{"compound": "VPt2Al4", "space_group": "R-3m", "method": "r2SCAN meta-GGA", "remark": "not the ground state", "bulk modulus [GPa]": 159}
{"compound": "SnGeCSi5", "space_group": "#16", "system": "+3% uniaxial strain along [001]", "method": "PET-MAD-S 1.6 (machine-learned potential)", "energy relative to the unstrained cell [meV/atom]": 5.254, "uniaxial stress, positive in tension [GPa]": 3.104}
{"compound": "C6H15N3O7", "space_group": "#4", "method": "r2SCAN+D3(BJ)", "theoretical smallest direct gap [eV]": 4.266}
{"compound": "C12H16ZnN2S8", "space_group": "C2/m", "method": "HSE06+D3(BJ)", "theoretical band gap [eV]": 2.15}
{"compound": "Mg2LaTaO6", "space_group": "R-3", "method": "HSE06 hybrid DFT", "density [g/cm³]": 6.032, "mean distance to the nearest neighbour [Å]": 2.041, "lattice constant a [Å]": 5.565, "lattice constant c [Å]": 14.30, "mean distance from the Mg site to its 6 nearest neighbours [Å]": 2.162}
{"compound": "CaMnIrGe2", "space_group": "#119", "method": "HSE06 hybrid DFT", "density of states within about 0.2 eV of the Fermi level [states/eV per atom]": 0.340, "spin polarisation near the Fermi level [%]": 18.77, "largest spin moment on one atom [μB]": 3.820}
{"compound": "Y2NiZnO6", "space_group": "#12", "method": "DFT (PBEsol)", "remark": "doubtful", "hole mass (harmonic mean over directions) [m_e]": 3.171}
{"compound": "V2GaGe", "space_group": "P63/mmc", "method": "PET-OMAD-S (machine-learned potential)", "shear modulus (Hill average) [GPa]": 66.17, "Young's modulus (Hill average) [GPa]": 168.8, "elastic constant C11 [GPa]": 175.6, "elastic constant C12 [GPa]": 70.39, "elastic constant C13 [GPa]": 117.8, "elastic constant C33 [GPa]": 191.2}
{"compound": "PtAu2InBi", "space_group": "#156", "method": "DFT-LDA", "density of states within about 0.2 eV of the Fermi level [states/eV per atom]": 0.427}
{"compound": "LuTiTaO6", "space_group": "#163", "method": "HSE06 hybrid DFT", "theoretical band gap [eV]": 5.01}
{"compound": "YNi2P2", "space_group": "#70", "system": "on the lattice of YNi2B2", "method": "HSE06 hybrid DFT", "density of states within about 0.2 eV of the Fermi level [states/eV per atom]": 0.226}
{"compound": "gallium(III) sulfide", "space_group": "#8", "system": "+1.6% uniaxial strain along [001], other dimensions held", "method": "HSE06 hybrid DFT", "theoretical band gap [eV]": 2.59, "experiment": "unstrained Ga2S3 (Cc): band gap = 3.2 eV"}
{"compound": "SrRuO3", "space_group": "I4/mcm", "system": "at 1.5 GPa", "method": "r2SCAN meta-GGA", "density of states within about 0.2 eV of the Fermi level [states/eV per atom]": 0.244, "spin polarisation near the Fermi level [%]": -87.67, "largest spin moment on one atom [μB]": 1.426, "experiment": "SrRuO3 (Pnma) at ambient pressure: ordered moment = 1.4 μB (for Ru, neutron powder diffraction)"}
{"compound": "W2Si", "space_group": "#162", "system": "+2% biaxial strain in the (0001) plane, other dimensions held", "method": "r2SCAN meta-GGA", "theoretical band gap [eV]": 0.00}
{"compound": "ordered K0.5Na0.5AlGe", "space_group": "#99", "method": "optB86b-vdW", "energy of formation [eV/atom]": -0.22}
{"compound": "RbKNaAs", "space_group": "#186", "method": "DFT-LDA", "remark": "doubtful: the gap is so narrow that the bands may be inverted", "mean electron mass [m_e]": 0.09}